DFT results

Cs2TaNbO6 (P4/mmm) by LDA (remark: without LO-TO splitting) → highest phonon wavenumber at q = 0 (without LO–TO splitting) 691 1/cm
MnFe3 (Pm-3m), +1.5% biaxial strain in the (001) plane by PBE (remark: doubtful; without LO-TO splitting) → highest phonon wavenumber at q = 0 (without LO–TO splitting) 203 1/cm
rhombohedral Sn3ZrS8 (R-3m, no. 166) by PBE (remark: without LO-TO splitting) → highest phonon wavenumber at q = 0 (without LO–TO splitting) 316 1/cm
CsCl-type ZnAg by PBEsol (remark: without LO-TO splitting) → highest phonon wavenumber at q = 0 (without LO–TO splitting) 164 1/cm
tetragonal WZrO5 (I4mm, no. 107) by PET-MAD-S 1.6 (machine-learned potential) (remark: without LO-TO splitting) → highest phonon wavenumber at q = 0 (without LO–TO splitting) 1031 1/cm
rhombohedral Sn3TiS8 (R-3m, no. 166) by PBE (remark: without LO-TO splitting) → highest phonon wavenumber at q = 0 (without LO–TO splitting) 315 1/cm
cubic SrSe (strontium monoselenide) (Fm-3m, no. 225), lattice parameters set to SrS values by PBE (remark: without LO-TO splitting) → highest phonon wavenumber at q = 0 (without LO–TO splitting) 161 1/cm [measured: unstrained SrSe (Fm-3m): zone-centre TO phonon = 141 cm⁻¹]
orthorhombic SrCl2 (strontium dichloride) (Pnnm, no. 58) by r²SCAN (remark: without LO-TO splitting) → highest phonon wavenumber at q = 0 (without LO–TO splitting) 230 1/cm
tetragonal ordered ZnS0.5Se0.5 (P-4m2, no. 115), -0.75% (110) biaxial strain by PBE (remark: without LO-TO splitting) → highest phonon wavenumber at q = 0 (without LO–TO splitting) 273 1/cm
hexagonal CdTe (cadmium(II) telluride) (P6422, no. 181) by MACE-MPA-0 (machine-learned potential) (remark: without LO-TO splitting) → highest phonon wavenumber at q = 0 (without LO–TO splitting) 145 1/cm [measured: CdTe (F-43m): highest zone-centre phonon = 141 cm⁻¹ (Raman scattering)]
trigonal ordered Hf0.5Zr0.5S2 (P-3m1, no. 164) by PBE+D3(BJ) (remark: without LO-TO splitting) → highest phonon wavenumber at q = 0 (without LO–TO splitting) 352 1/cm
B3AlP3As (P3m1) by PET-MAD-S 1.6 (machine-learned potential) (remark: without LO-TO splitting) → highest phonon wavenumber at q = 0 (without LO–TO splitting) 749 1/cm
Hf3ZrO8 (P-43m) by SevenNet-l3i5 (machine-learned potential) (remark: without LO-TO splitting) → highest phonon wavenumber at q = 0 (without LO–TO splitting) 703 1/cm
cubic strontium titanium oxide by LAK (remark: without LO-TO splitting) → highest phonon wavenumber at q = 0 (without LO–TO splitting) 536 1/cm [measured: highest zone-centre phonon = 544 cm⁻¹ (cubic perovskite, single crystal, 300 K, infrared ellipsometry)]
low cristobalite (silicon dioxide) by PBEsol (remark: without LO-TO splitting) → highest phonon wavenumber at q = 0 (without LO–TO splitting) 1184 1/cm [measured: highest zone-centre phonon = 1196 cm⁻¹ (powder, infrared spectroscopy)]
GaSb (gallium(III) antimonide), lattice parameters set to GaBi values by PET-OMat-S (machine-learned potential) (remark: without LO-TO splitting) → highest phonon wavenumber at q = 0 (without LO–TO splitting) 178 1/cm [measured: unstrained GaSb (zinc blende, F-43m): highest zone-centre phonon = 225.6 cm⁻¹ (Raman scattering)]
tetragonal Al2Ru (I4/mmm, no. 139), under 8 GPa pressure by MACE-MPA-0 (machine-learned potential) (remark: without LO-TO splitting) → highest phonon wavenumber at q = 0 (without LO–TO splitting) 454 1/cm
monoclinic Ga2GeSiO7 (Cm, no. 8) by SevenNet-0+D3(BJ) (machine-learned potential) (remark: without LO-TO splitting) → highest phonon wavenumber at q = 0 (without LO–TO splitting) 1015 1/cm
monoclinic W7Al (P2/m, no. 10) by GFN1-xTB (tight binding) (remark: without LO-TO splitting) → highest phonon wavenumber at q = 0 (without LO–TO splitting) 279 1/cm
rock-salt indium(III) arsenide (Fm-3m, no. 225) by PBEsol (remark: without LO-TO splitting) → highest phonon wavenumber at q = 0 (without LO–TO splitting) 124 1/cm [measured: InAs (F-43m): highest zone-centre phonon = 214.8 cm⁻¹]
trigonal InAg3 (P-3m1, no. 164), (0001) in-plane biaxial strain of +2.4%, no out-of-plane cell relaxation by PBEsol (remark: without LO-TO splitting) → highest phonon wavenumber at q = 0 (without LO–TO splitting) 156 1/cm
CsCl-type AlPd, -1% (110) biaxial strain by MEAM (force field) (remark: without LO-TO splitting) → highest phonon wavenumber at q = 0 (without LO–TO splitting) 276 1/cm
monoclinic Ni3PtGeSi3 (Pm, no. 6) by MACE-MPA-0 (machine-learned potential) (remark: without LO-TO splitting) → highest phonon wavenumber at q = 0 (without LO–TO splitting) 362 1/cm
trigonal ordered Sn0.25Si0.75C (P3m1, no. 156), -1.5% (0001) biaxial strain by PBEsol (remark: without LO-TO splitting) → highest phonon wavenumber at q = 0 (without LO–TO splitting) 911 1/cm